Calculated properties

Task: estimate the r2SCAN result for orthorhombic La2 Mn1 O2 Se2 in Ibam.
Answer: theoretical band-gap energy 2.53 eV

Task: estimate the GW (G0W0@r2SCAN) result for cubic Al1 Cs2 F6 Na1 in Fm-3m.
Answer: theoretical band-gap energy 11.64 eV

Task: estimate the PBE result for orthorhombic Bi1 Pd1 Sr1 in Pnma.
Answer: theoretical band-gap energy 0.00 eV

Task: estimate the PBE result for CuCr2O7 in C2/c.
Answer: theoretical band-gap energy 0.81 eV

Q: What does r2SCAN+rVV10 give for cubic As1 Sb1 in P2_13?
A: The theoretical band-gap energy is 0.58 eV.
Experiment gives As1 Sb1 (R3m) a band gap of 0 eV (metallic, no gap).

Task: estimate the r2SCAN+rVV10 result for cubic Sn3 Sr1 in Pm-3m.
Answer: theoretical band-gap energy 0.00 eV

Task: estimate the DD-RSH-CAM with spin-orbit coupling result for rhombohedral F3 K1 Pb1 in R3c.
Answer: theoretical band-gap energy 7.13 eV

Q: What does HSE06 give for tetragonal Ca1 O4 Sb2 in P4/mmm?
A: The theoretical band-gap energy is 2.18 eV.

Task: estimate the GW (G0W0@r2SCAN) result for cubic Li3 Nb1 O4 in P-43m (start: r²SCAN).
Answer: theoretical band-gap energy 8.06 eV

Task: estimate the rev-vdW-DF2 result for monoclinic Cl3 Tl1 in C2/m.
Answer: theoretical band-gap energy 1.91 eV

Q: What does HSE06 give for Nb2Te2I3Cl3 in P-1?
A: The theoretical band-gap energy is 1.64 eV.

Q: What does HSE06 give for rhombohedral Br6 Pb2 Sn1 in R-3m?
A: The theoretical band-gap energy is 2.84 eV.